According to PBE, Se_P in orthorhombic InAlPAs (Pmm2) (site fraction 1/8) has a calculated maximum gap around the Fermi energy of 0.933 eV and a calculated HOMO-LUMO gap of 0.000 eV. Experimentally, InGa3N4 (alloy, P63mc) has a band gap of 2.55 eV (film, 105 nm, 295 K, optical transmission). According to r²SCAN, Ge_Ga in hexagonal InGa3N4 (P63mc) (site fraction 1/12) has a calculated maximum gap around the Fermi energy of 1.334 eV and a calculated HOMO-LUMO gap of 0.000 eV. In experiments on HfTiO4 (orthorhombic, Pbcn), the optical gap is 3.42 eV (film, annealed, indirect allowed transition, XPS Hf:Ti 0.38:0.62, optical absorption). According to PW91, Nb_Ti in monoclinic HfTiO4 (P21) (25% Nb substitution) has a calculated maximum gap around the Fermi energy of 2.644 eV and a calculated HOMO-LUMO gap of 0.000 eV. At the r²SCAN level, neutral Se_S (site 2 of 2) in monoclinic Zn3S2Se (P21) (calculated in a cell of 24 atoms) shows a calculated maximum gap around the Fermi energy of 2.366 eV and a calculated HOMO-LUMO gap of 2.366 eV. Experiment gives undoped ZnS (6H, P63mc) a band gap of 3.84 eV. According to HSEsol, neutral Zn_i in 6H-ZnS (calculated in a cell of 36 atoms) has a calculated maximum gap around the Fermi energy of 1.826 eV and a calculated HOMO-LUMO gap of 1.363 eV. At the HSEsol level, orthorhombic MgNiF4 (Cmmm) (remark: doubtful) shows a calculated maximum gap around the Fermi energy of 5.851 eV. At the HSEsol level, neutral V_N (site 4 of 4) in monoclinic Zn2SnGeN4 (Pc) (calculated in a cell of 32 atoms) shows a calculated maximum gap around the Fermi energy of 1.478 eV, a calculated HOMO-LUMO gap of 0.316 eV and a maximum local spin moment of 0.093 Bohr magnetons. At the LDA level, neutral Al_P (site 1 of 3) in monoclinic Al4P3As (Pm) (calculated in a cell of 32 atoms) (remark: doubtful: the moment doesn't fit the electron count, so bands are partly filled on this k-mesh) shows a calculated maximum gap around the Fermi energy of 0.814 eV and a calculated HOMO-LUMO gap of 0.000 eV. Experimentally, undoped ZnSnO3 (R-3) has a band gap of 3.7 eV (powder, optical absorption). According to HSE06@PBE, neutral V_O (site 1 of 2) in rhombohedral ZnSnO3 (R32) (calculated in a cell of 40 atoms) has a calculated maximum gap around the Fermi energy of 2.578 eV and a calculated HOMO-LUMO gap of 2.578 eV. According to HSE06, a neutral Mg vacancy (site 3 of 4) in MgS (P63mc) (64-atom cell) has a calculated maximum gap around the Fermi energy of 2.679 eV, a calculated HOMO-LUMO gap of 0.845 eV, a net magnetic moment of the simulation cell (spin only) of 2 Bohr magnetons and a maximum local spin moment of 0.426 Bohr magnetons. At the RPBE level, neutral V_Nb in rhombohedral Na2TaNbO6 (R3) (calculated in a cell of 40 atoms) shows a calculated maximum gap around the Fermi energy of 2.973 eV and a calculated HOMO-LUMO gap of 0.085 eV. In experiments on In0.5Al0.5P (zincblende random alloy, F-43m), the smallest direct gap is 2.6 eV (film, low-temperature optical absorption). According to PBE, Si_Al in trigonal InAlP2 (P3m1) (site fraction 1/9) has a calculated maximum gap around the Fermi energy of 1.044 eV and a calculated HOMO-LUMO gap of 0.000 eV. According to r2SCAN+rVV10, neutral V_S in O3-type NaCrS2 (R-3m) (calculated in a cell of 28 atoms) (remark: doubtful) has a calculated maximum gap around the Fermi energy of 0.672 eV. At the WC level, orthorhombic ScInN2 (Pmmn) shows a calculated maximum gap around the Fermi energy of 1.694 eV and a calculated HOMO-LUMO gap of 1.694 eV. Experiment gives undoped HfO2 (monoclinic, P21/c) a band gap of 6.0 eV (approximate). According to r2SCAN+D3(BJ)-ATM, neutral V_Hf in monoclinic HfO2 (calculated in a cell of 24 atoms) has a calculated maximum gap around the Fermi energy of 3.479 eV and a calculated HOMO-LUMO gap of 0.000 eV. According to HSE06@PBE, neutral V_Se (site 6 of 6) in trigonal Ga5Al3Se6S2 (P3m1) (calculated in a cell of 48 atoms) has a calculated maximum gap around the Fermi energy of 1.171 eV and a calculated HOMO-LUMO gap of 1.171 eV. In the lab, Gd2O3 (cubic, Ia-3) shows a band gap of 5.4 eV. At the HSEsol level, A-Gd2O3 shows a calculated maximum gap around the Fermi energy of 5.173 eV, a calculated HOMO-LUMO gap of 5.173 eV and a maximum local spin moment of 6.842 Bohr magnetons. At the HSEsol level, neutral Ti_Zr in orthorhombic Zr2TiSnN4Cl4 (Fmm2) (calculated in a cell of 36 atoms) shows a calculated maximum gap around the Fermi energy of 2.300 eV and a calculated HOMO-LUMO gap of 2.300 eV. According to PBEsol, orthorhombic SnSiO4 (Cmmm) (subjected to +1% equibiaxial strain parallel to (001), a {001} plane of the underlying tetragonal lattice) has a calculated maximum gap around the Fermi energy of 1.993 eV and a calculated HOMO-LUMO gap of 1.993 eV. At the HSE06@PBE level, Sb_Ge in monoclinic SiGeN2O (P21) (site fraction 1/6) (remark: doubtful) shows a calculated maximum gap around the Fermi energy of 1.755 eV. At the r2SCAN0 level, neutral V_N in orthorhombic Ti2N2O (Cmc21) (calculated in a cell of 30 atoms) (remark: doubtful) shows a calculated maximum gap around the Fermi energy of 1.728 eV. According to r2SCAN+rVV10, rhombohedral SnSb2Se2Te2 (R3m) has a calculated maximum gap around the Fermi energy of 0.307 eV and a calculated HOMO-LUMO gap of 0.307 eV. When undoped SnS2 (4-layer polytype, P63mc) is measured, the band gap is 2.22 eV (optical absorption). According to PBE+D3(BJ), Br_S (site 1 of 2) in 4H-SnS2 (site fraction 1/16) has a calculated maximum gap around the Fermi energy of 1.025 eV and a calculated HOMO-LUMO gap of 0.000 eV. According to HSE06, tetragonal SrAu2O4 (I41/a) has a calculated maximum gap around the Fermi energy of 3.194 eV and a calculated HOMO-LUMO gap of 3.194 eV. According to HSE06, delafossite LaCuO2 (R-3m) has a calculated maximum gap around the Fermi energy of 3.931 eV and a calculated HOMO-LUMO gap of 3.931 eV. According to HSE06@PBE, monoclinic In2Al3P5 (Cm) has a calculated maximum gap around the Fermi energy of 2.260 eV and a calculated HOMO-LUMO gap of 2.260 eV. According to HSE06, neutral V_Mg in trigonal CdMgTe2 (P3m1) (calculated in a cell of 36 atoms) has a calculated maximum gap around the Fermi energy of 1.822 eV, a calculated HOMO-LUMO gap of 0.084 eV, a net magnetic moment of the simulation cell (spin only) of 2 Bohr magnetons and a maximum local spin moment of 0.189 Bohr magnetons. At the HSE06@PBE level, neutral O_i in orthorhombic BaSrHf2O6 (Cmmm) (calculated in a cell of 30 atoms) (remark: doubtful) shows a calculated maximum gap around the Fermi energy of 2.677 eV. According to HSE06@PBE, neutral Mo_W (site 2 of 3) in monoclinic W3MoS2Se6 (Pm) (calculated in a cell of 24 atoms) has a calculated maximum gap around the Fermi energy of 1.230 eV and a calculated HOMO-LUMO gap of 1.230 eV. At the PBEsol level, neutral V_C in α-cristobalite-like CO2 (P41212) (calculated in a cell of 24 atoms) shows a calculated maximum gap around the Fermi energy of 6.134 eV and a calculated HOMO-LUMO gap of 0.000 eV. According to HSE06+D3(BJ)-ATM, rhombohedral Ga3Al4P7 (R3m) has a calculated maximum gap around the Fermi energy of 2.249 eV and a calculated HOMO-LUMO gap of 2.249 eV. According to HSE06@PBE, Te_Cl (site 2 of 2) in rhombohedral CsRbO6Cl2 (R3m) (site fraction 1/6) has a calculated maximum gap around the Fermi energy of 4.314 eV, a calculated HOMO-LUMO gap of 1.730 eV, a net magnetic moment of the simulation cell (spin only) of 1 Bohr magnetons and a maximum local spin moment of 0.145 Bohr magnetons.